First-principles data

[r2SCAN + spin-orbit coupling] orthorhombic Cs2Li14Pb3O14 in Immm, no. 71: r²SCAN bandgap including SOC = 2.53 eV
[r2SCAN + spin-orbit coupling] trigonal Ba3MgSi2O8 in P-3, no. 147: r²SCAN bandgap including SOC = 5.57 eV
[r2SCAN + spin-orbit coupling] orthorhombic K2P2S6 in Immm, no. 71: r²SCAN bandgap including SOC = 1.92 eV
[r2SCAN + spin-orbit coupling] tetragonal Ag3BiO3 in I41, no. 80: r²SCAN bandgap including SOC = 1.79 eV
[r2SCAN + spin-orbit coupling] monoclinic Al(SH)Se in Cm, no. 8: r²SCAN bandgap including SOC = 2.56 eV
[r2SCAN + spin-orbit coupling] orthorhombic La2UO6 in Immm, no. 71: r²SCAN bandgap including SOC = 1.92 eV
[r2SCAN + spin-orbit coupling] K2PbBe2F8 in R-3m: r²SCAN bandgap including SOC = 5.45 eV
[r2SCAN + spin-orbit coupling] orthorhombic BaLuAgSe3 in Cmcm, no. 63: r²SCAN bandgap including SOC = 1.53 eV
[r2SCAN + spin-orbit coupling] monoclinic Tl2ScF5 in C2/c, no. 15: r²SCAN bandgap including SOC = 4.22 eV
[r2SCAN + spin-orbit coupling] C14H20N2O in P-1: r²SCAN bandgap including SOC = 4.13 eV
[r2SCAN + spin-orbit coupling] orthorhombic NaSiON in Pca21, no. 29: r²SCAN bandgap including SOC = 4.74 eV
[r2SCAN + spin-orbit coupling] monoclinic C10H9ClN2O4 in Pc, no. 7: r²SCAN bandgap including SOC = 3.05 eV
[r2SCAN + spin-orbit coupling] tetragonal NaAgSe in P4/nmm, no. 129: r²SCAN bandgap including SOC = 0.46 eV
[r2SCAN + spin-orbit coupling] hexagonal BaCdOSe in P63mc, no. 186: r²SCAN bandgap including SOC = 2.06 eV
[r2SCAN + spin-orbit coupling] Ca2Al3O5(OH)3 in Cmce: r²SCAN bandgap including SOC = 5.27 eV
[r2SCAN + spin-orbit coupling] triclinic AgBiP2S6 in P-1, no. 2: r²SCAN bandgap including SOC = 1.06 eV [measured: band gap = 1.7 eV (powder, 295 K, diffuse reflectance)]
[r2SCAN + spin-orbit coupling] orthorhombic HgI2 in Cmc21, no. 36: r²SCAN bandgap including SOC = 1.88 eV [measured: band gap = 2.39 eV (β)]
[r2SCAN + spin-orbit coupling] monoclinic C7H6ClNO in P21/c, no. 14: r²SCAN bandgap including SOC = 3.19 eV
[r2SCAN + spin-orbit coupling] triclinic C18H30Ag6N4O18S2 in P-1, no. 2: r²SCAN bandgap including SOC = 1.96 eV
[r2SCAN + spin-orbit coupling] monoclinic C14H15N3OS in P21, no. 4: r²SCAN bandgap including SOC = 2.93 eV
[r2SCAN + spin-orbit coupling] C10H12O2 in P-1: r²SCAN bandgap including SOC = 5.40 eV
[r2SCAN + spin-orbit coupling] rhombohedral LiAgSr2Br6 in R3, no. 146: r²SCAN bandgap including SOC = 3.75 eV
[r2SCAN + spin-orbit coupling] tetragonal Cs4TlI5 in I4, no. 79: r²SCAN bandgap including SOC = 3.44 eV
[r2SCAN + spin-orbit coupling] orthorhombic Cs2TlCl5 in Pnma, no. 62: r²SCAN bandgap including SOC = 2.29 eV